Calculated properties

[LAK] zincblende SiC, at 7.5 GPa: average volume per atom = 10.1 Å^3/atom [experimental value: SiC (F-43m) at ambient pressure: volume = 10.35 Å³/atom (diffraction)]
[HSE06@PBE] monoclinic In₄N₃Cl₃ (Cm), -1% biaxial strain in the (001) plane (remark: doubtful: the step to a band edge, which was taken from another method's bands, may not hold here): theoretical energy band gap = 0.61 eV
[r2SCAN] orthorhombic Ag₃Zn₃Ge₂ (Pmm2): average volume per atom = 16.5 Å^3/atom
[MACE-MPA-0+D3(BJ) (machine-learned potential)] rhombohedral SrGeO₃ (R32): heat of formation = -2.21 eV per atom
[PBEsol] hexagonal Fe₂Mo (P6₃/mmc) (remark: doubtful): average volume per atom = 11.7 Å^3/atom
[LAK] hexagonal Al₂B₂N₃Sb (P6̄m2): DOS within ~0.2 eV of EF = 0.457 states/eV per atom
[LDA] rhombohedral Sc₂LaAlO₆ (R3), at 9 GPa: orientationally averaged effective hole mass (harmonic average) = 1.817 m_e
[PBE] SnBiInTe₄, freestanding sheet: average nearest-neighbor distance = 3.069 Å, separation of the outermost nuclei along the surface normal = 10.99 Å, lattice parameter a = 4.412 Å, average distance from the In site to its 6 nearest neighbors = 3.080 Å
[PBEsol] NiCoAl (F-43m), -0.75% biaxial strain in the (001) plane: net magnetic moment μ = 0.36 μ_B/atom
[PBE0] tetragonal TiSi₄C₅ (I4̄m2): theoretical Eg^dir = 2.570 eV
[LDA] monoclinic PdPTe (Cm): theoretical energy band gap = 0.00 eV
[PET-OMat-S+D3(BJ) (machine-learned potential)] tetragonal LiCaSb (P4/nmm): softest optical mode frequency at q = 0 (negative if unstable) = 81.79 cm-1
[PBE] orthorhombic ordered Mg₀.₅Zn₀.₅O (Pmmn): heat of formation = -2.02 eV per atom
[PBEsol] GaAs, on the lattice of GaP: orientationally averaged effective hole mass (harmonic average) = 0.125 m_e [experimental value: unstrained GaAs (F-43m): hole mass = 0.47 m_e (averaged mass)]
[PBEsol] Co3Pd (C2/m): DOS within ~0.2 eV of EF = 1.009 states/eV per atom, spin polarisation in the vicinity of the Fermi level = -72.25 %, highest spin moment of any atom = 1.733 μB
[PBE+D3(BJ)] tetragonal BiOBr (P4/nmm), on the lattice of BiOCl: static dielectric constant = 30.3